Computed values

HoRhCuSi2 (space group P4/nmm) by r2SCAN meta-GGA => volume 15.8 Å³/atom
BaCa(CO3)2 (space group P-6c2) by r2SCAN meta-GGA => volume 14.4 Å³/atom; vs measured: BaCa(CO3)2 (P21): volume 13.45 Å³/atom (diffraction)
orthorhombic K2PtAs2 (space group Cmcm) by HSEsol => volume 27.5 Å³/atom
trigonal Ni11Fe4S16 (space group P3m1) by r2SCAN meta-GGA => volume 14.7 Å³/atom